Computed values

We ran DFT-LDA on scandium(III) nitride (ScN) [Fm-3m, no. 225] (uniaxial strain ε = +2% along [111]) and found that its V/N is 11 A^3/atom. In the lab, unstrained ScN (Fm-3m) shows a volume of 11.46 Å³/atom (diffraction).

We ran DFT (PBE) on L12 TaCo3 (remark: without LO-TO splitting) and found that its highest optical phonon frequency at Γ is 255 1/cm.

When BePbCTe [I212121, no. 24] is calculated with r2SCAN meta-GGA, the V/N is 24 A^3/atom.

When Zn2SiGeP4 [Pc, no. 7] is calculated with HSE06@PBE, the calculated energy band gap is 1.8 eV.

When TaTi3Si3Ge [Pmm2, no. 25] is calculated with PET-MAD-S 1.6 (machine-learned potential), the E_f is -0.4 eV/atom.

We ran SevenNet-l3i5 (machine-learned potential) on Hf2TiSnO8 [Immm, no. 71] (uniaxial strain ε = +0.75% along [010]) and found that its strain energy is 0.650 meV atom⁻¹ and its uniaxial tensile stress (negative in compression) is 2.297 GPa.

When BiInSb2Te6 [R3m, no. 160] is calculated with DFT-LDA, the frequency of the lowest Γ-point optical mode (negative values denote imaginary frequencies) is 23.05 1/cm.

We ran DFT (PBEsol) on CaZn2Ge2 [P4/nmm] and found that its V/N is 19 A^3/atom. Measurements on CaZn2Ge2 (I4/mmm) find a volume of 19.23 Å³/atom (diffraction).